Computed values

We ran MACE-MPA-0 (machine-learned potential) on Ni₂Ag₂CaSrSi₄ in C222, No. 21 and found that its Voigt–Reuss–Hill shear modulus is 43.01 GPa, its VRH-averaged elastic modulus E is 110.4 GPa, its Poisson's ratio (Hill) is 0.283, its polycrystalline longitudinal elastic wave velocity vl is 5.184 km/s, its transverse wave speed cT in a polycrystalline solid is 2.851 km/s and its elastic Debye temperature θD is 361.1 K.
When magnesium cadmium zinc sulfide (Mg₂CdZnS₄) in Cm, No. 8 is calculated with vdW-DF-C09, the directionally averaged hole effective mass (harmonic mean) is 0.678 mₑ.
When delta-gallium(II) selenide (under uniaxial strain of -1% in the [11̄00] direction) is calculated with PET-OMat-S+D3(BJ) (machine-learned potential), the volume is 24.4 A^3/atom. When unstrained GaSe (P63mc) is measured, the volume is 24.41 Å³/atom (diffraction).
When intermetallic Fe₂Ni₃Cu in P4/mmm, No. 123 is calculated with PBEsol+SOC, the computed bandgap is 0.00 eV.
We ran DFT (PBEsol) on barium strontium gold phosphide (BaSrAuP) in F4̄3m, No. 216 (remark: doubtful) and found that its ⟨ε∞⟩ is 21.00, its average κL at 300 K is 1.000 W/mK, its average lattice thermal conductivity of the isotopically pure crystal at 300 K is 1.002 W/mK and its isotropically averaged refractive index n(λ → ∞) is 4.583.
We ran revTPSS on B2 ScRu in Pm-3m and found that its volume is 16.1 A^3/atom. As measured, it has a volume of 16.43 Å³/atom (diffraction).
When AlZnPSe in R3m, No. 160 ((0001) biaxial strain, ε∥ = +2.4%, ε⊥ = 0) is calculated with MN15-L, the computed bandgap is 2.46 eV.
When CdK₂GeCl₆ in R3, No. 146 is calculated with DD-r2SCANH, the computed direct gap Eg,dir is 4.948 eV.
We ran r2SCAN+SOC on Ir5Ni in P4/mmm (+2% biaxial strain in the (110) plane) and found that its DOS within ~0.2 eV of EF is 1.016 states/eV per atom, its ΔE vs. the undeformed cell is 18.76 meV per atom and its mean in-plane normal stress in the tension-positive convention is 10.65 GPa.
We ran PET-OMat-S (machine-learned potential) on intermetallic Y₂AuCu₃ in P4mm, No. 99 (remark: without LO-TO splitting) and found that its top zone-centre optical mode is 194 cm^-1.
We ran SevenNet-l3i5 (machine-learned potential) on monoclinic BaBiO3 in C2/m (-2% biaxial strain in the (001) plane) (remark: without LO-TO splitting) and found that its top zone-centre optical mode is 481 cm^-1. In experiments on unstrained BaBiO3 (monoclinic distorted perovskite, C2/m), the highest zone-centre phonon is 570 cm⁻¹ (Raman scattering).
When palladium niobium oxide (Pd₃Nb₂O₈) in P1̄, No. 2 is calculated with HSE12s, the computed bandgap is 2.60 eV.
We ran HISS+SOC on MgSbO3 in R-3 and found that its computed bandgap is 3.46 eV.
When ordered MgSe₀.₅Te₀.₅ in P3m1, No. 156 (P = 6 GPa) is calculated with r2SCAN meta-GGA (remark: without LO-TO splitting), the top zone-centre optical mode is 344 cm^-1.
When WGeSi in F222, No. 22 is calculated with SevenNet-l3i5 (machine-learned potential) (remark: doubtful: it relaxed to a cell whose proportions differ from the given one's by over 8%; without LO-TO splitting), the top zone-centre optical mode is 359 cm^-1.
We ran r2SCAN+rVV10 on CdSbP in P3m1, No. 156 (remark: doubtful) and found that its average vF is 8.599 10⁵ m/s.
When intermetallic Ru₃CuAl₂ in P3m1, No. 156 is calculated with DFT (PBEsol), the volume is 13.6 A^3/atom.
We ran evGW0@r2SCAN on calcium magnesium selenide (Ca₂MgSe₃) in P3̄m1, No. 164 and found that its computed bandgap is 4.15 eV.
We ran r2SCAN+rVV10 on AlSc₃GeO₈ in Cm, No. 8 and found that its E_form is -3.20 eV atom⁻¹.
We ran PET-MAD-S 1.6 (machine-learned potential) on indium gallium phosphide (InGa₆P₇) in I4̄m2, No. 119 and found that its lowest optical-branch frequency at the BZ center (negative for an imaginary mode) is 54.17 cm^-1, its average κL at 300 K is 45.12 W/mK, its lattice thermal conductivity perpendicular to the c axis at 300 K is 54.12 W/mK and its average lattice thermal conductivity of the isotopically pure crystal at 300 K is 47.53 W/mK.
We ran DFT-LDA on layered lithium niobite (under uniaxial strain of +3% in the [112̄0] direction) and found that its ΔE vs. the undeformed cell is 10.10 meV per atom and its uniaxial tensile stress (negative in compression) is 11.92 GPa.
We ran PBE0 on SiH₃I in Cmc2₁, No. 36 (P = 4 GPa) and found that its computed direct gap Eg,dir is 6.091 eV.
When ordered SnSe₁.₅Te₀.₅ in P3m1, No. 156 is calculated with HSE06+D3(BJ), the lowest optical-branch frequency at the BZ center (negative for an imaginary mode) is 28.61 cm^-1.
When intermetallic MoWAl in I4mm, No. 107 is calculated with HSE06 hybrid DFT, the DOS within ~0.2 eV of EF is 0.624 states/eV per atom and the average vF is 4.443 10⁵ m/s.
We ran HSE06 hybrid DFT on intermetallic HfZrIn in P4/nmm, No. 129 and found that its E_form is -0.16 eV atom⁻¹.
When Ta3Ru4Cu in Pmmm is calculated with MN12-L, the computed bandgap is 0.00 eV.
We ran r2SCAN meta-GGA on ordered Ga₀.₈Al₀.₂Sb in I4̄m2, No. 119 and found that its E_form is -0.24 eV atom⁻¹.
When B₂PAs in P4̄m2, No. 115 (P = 4 GPa) is calculated with DFT-LDA, the volume is 12.0 A^3/atom.
When IrCo7 in Fm-3m is calculated with DFT (PBEsol), the E_form is 0.04 eV atom⁻¹.
We ran WC on gadolinium gallium oxide (Gd₃GaO) in Pm3̄m, No. 221 (under uniaxial strain of -3.6% in the [001] direction) (remark: not the ground state) and found that its DOS within ~0.2 eV of EF is 0.967 states/eV per atom, its spin polarization near EF is -47.16 % and its largest single-site spin moment (m_max) is 6.923 Bohr magnetons.
When tantalum titanium carbide (Ta₂TiC₃) in Immm, No. 71 is calculated with RPA@r2SCAN, the E_form is -0.85 eV atom⁻¹.
We ran HSE06 hybrid DFT on Sr2AlBiO6 in I4/m (remark: doubtful) and found that its directionally averaged hole effective mass (harmonic mean) is 1.219 mₑ.